Crystal & Space group & Case & Theory & Average volume per atom [Å^3/atom] & experiment \\
\hline
ordered Si₀.₅Ge₀.₅ & C2/m & (100)-plane biaxial strain: -0.75% & Tersoff (force field) & 21 & - \\
Ca3ZnO4 & Pmm2 & - & vdW-DF-cx & 15 & - \\
parkerite-type Bi₂Pd₃Se₂ & - & - & PBE & 23 & - \\
L10 iron platinum & - & pressurized to 1.5 GPa & PBEsol & 13 & FePt (P4/mmm) at ambient pressure: volume 13.70 Å³/atom (diffraction) \\
TaZrGe₂ & Pmmm & - & PET-OMAD-S (machine-learned potential) & 18 & - \\
ZrSnS4 & P-4m2 & - & PBEsol & 21 & - \\
CsRbCl8 & Pc & -1.5% biaxial strain in the (100) plane & MACE-MPA-0 (machine-learned potential) & 35 & - \\
Cu₂CsBr₃ & Cmcm & -1% strain applied along the [010] axis & PET-OMAD-S (machine-learned potential) & 28 & unstrained Cu2CsBr3 (Cmcm): volume 29.52 Å³/atom (diffraction) \\
Pt₂RuTiSi₈ & P2/m & pressurized to 4 GPa & PBEsol & 15 & - \\
ordered Sc₀.₇₅In₀.₂₅N & P4/mmm & - & PET-MAD-S 1.6 (machine-learned potential) & 12 & - \\
Au₇Cr & Fm3̄m & - & PBEsol & 17 & - \\
AlGa₃N₂P₂ & P3m1 & (112̄0)-plane biaxial strain: -1% & PBEsol & 15 & - \\